Q: What does PBEsol give for CdO [Fm-3m]?
A: The mean atomic volume is 12.9 Å³ per atom.
In experiments on CdO (Fm-3m), the volume is 12.94 Å³/atom (diffraction).

Q: What does SevenNet-l3i5 (machine-learned potential) give for Ti4Si3Ge [P2/m] (+1.6% uniaxial strain along [001]) (remark: doubtful)?
A: The mean atomic volume is 15.0 Å³ per atom.

Q: What does PBE give for Bi3AlO6 [R3]?
A: The mean atomic volume is 14.6 Å³ per atom.

Task: estimate the PBEsol result for hcp Ir [#194].
Answer: mean atomic volume 14.1 Å³ per atom
When Ir (Fm-3m) is measured, the volume is 14.15 Å³/atom (diffraction).

Q: What does rigid-ion Morse (force field) give for rutile (TiO2) (-1.2% biaxial strain in the (110) plane)?
A: The mean atomic volume is 10.3 Å³ per atom.
Measurements on unstrained TiO2 (P42/mnm) find a volume of 10.40 Å³/atom (diffraction).

Task: estimate the PBE+D3(BJ) result for SnSiO4 [#3] (-0.8% biaxial strain in the (100) plane).
Answer: mean atomic volume 13.6 Å³ per atom

Q: What does PET-OMat-S (machine-learned potential) give for Hg8S5Se3 [#156]?
A: The mean atomic volume is 28.4 Å³ per atom.

Q: What does PET-OMat-S (machine-learned potential) give for Ti2TaWAl8 [#44]?
A: The mean atomic volume is 15.8 Å³ per atom.

Q: What does GFN1-xTB (tight binding) give for SnSi5 [#156]?
A: The mean atomic volume is 23.4 Å³ per atom.

Q: What does PBE+U give for SrH2 [#225]?
A: The mean atomic volume is 16.8 Å³ per atom.
In the lab, SrH2 (Pnma) shows a volume of 14.93 Å³/atom (293 K, diffraction).

Task: estimate the PET-OMat-S (machine-learned potential) result for Si8C5Ge3 [Cm] (-1.2% uniaxial strain along [001]).
Answer: mean atomic volume 13.8 Å³ per atom

Task: estimate the PBE result for Mn3InN [#221].
Answer: mean atomic volume 11.7 Å³ per atom

Q: What does LDA give for Sn7Ge [#215]?
A: The mean atomic volume is 32.7 Å³ per atom.

Q: What does SevenNet-0 (machine-learned potential) give for Ge3N2P2 [#6] (-1% biaxial strain in the (001) plane)?
A: The mean atomic volume is 16.4 Å³ per atom.

Q: What does PET-MAD-S 1.6 (machine-learned potential) give for Lu4AsPSe3 [P-6m2]?
A: The mean atomic volume is 25.7 Å³ per atom.

Q: What does optB88-vdW give for L12 ZrIr3 [#221]?
A: The mean atomic volume is 15.8 Å³ per atom.
When it is measured, the volume is 15.29 Å³/atom (diffraction).

Q: What does PBE give for AuGa3 [#38]?
A: The mean atomic volume is 18.9 Å³ per atom.

Task: estimate the r2SCAN+rVV10 result for Sc2Ge2Te5 [#164] (+1% biaxial strain in the (11-20) plane).
Answer: mean atomic volume 29.1 Å³ per atom

Q: What does PBEsol give for Co2Ni3Cu2 [#8] (+1.6% uniaxial strain along [001])?
A: The mean atomic volume is 10.7 Å³ per atom.

Task: estimate the PBEsol result for stishovite (SiO2) [#136] (+3% uniaxial strain along [110]).
Answer: mean atomic volume 8.1 Å³ per atom
In the lab, unstrained SiO2 (P42/mnm) shows a volume of 7.75 Å³/atom (diffraction).

Task: estimate the PBE+D3(BJ) result for CuAu-ordered InGaSb2 (-0.5% biaxial strain in the (001) plane).
Answer: mean atomic volume 31.7 Å³ per atom

Task: estimate the LDA result for WMo6CrN8 [#6] (-1% biaxial strain in the (001) plane).
Answer: mean atomic volume 9.3 Å³ per atom

Task: estimate the PBEsol result for ZrNb3O8 [#21].
Answer: mean atomic volume 12.2 Å³ per atom

Task: estimate the PBEsol result for InB2N3 [Cmc21] (-1.5% biaxial strain in the (100) plane).
Answer: mean atomic volume 8.1 Å³ per atom

Q: What does PET-OMat-S (machine-learned potential) give for AuPd3In4 [#156]?
A: The mean atomic volume is 20.1 Å³ per atom.

Q: What does rev-vdW-DF2 give for willemite-II Si3N4?
A: The mean atomic volume is 9.7 Å³ per atom.
Measurements on Si3N4 (P63/m) find a volume of 10.39 Å³/atom (150 K, diffraction).

Task: estimate the PBE result for PbCdS2 [#123] (at 3 GPa).
Answer: mean atomic volume 22.8 Å³ per atom

Q: What does PBE give for FePtNi6 [#123] (+0.75% uniaxial strain along [001])?
A: The mean atomic volume is 11.7 Å³ per atom.

Q: What does PBEsol give for chalcopyrite ZnSnSb2?
A: The mean atomic volume is 31.1 Å³ per atom.

Q: What does PET-OMat-S (machine-learned potential) give for HfMoN2 [#187]?
A: The mean atomic volume is 10.7 Å³ per atom.

Task: estimate the PW91 result for InAlPAs [Pmm2] (-0.75% biaxial strain in the (001) plane).
Answer: mean atomic volume 24.5 Å³ per atom

Q: What does PBE give for Ba3Ti2SnO9 [Cmmm] (-1% biaxial strain in the (001) plane)?
A: The mean atomic volume is 13.4 Å³ per atom.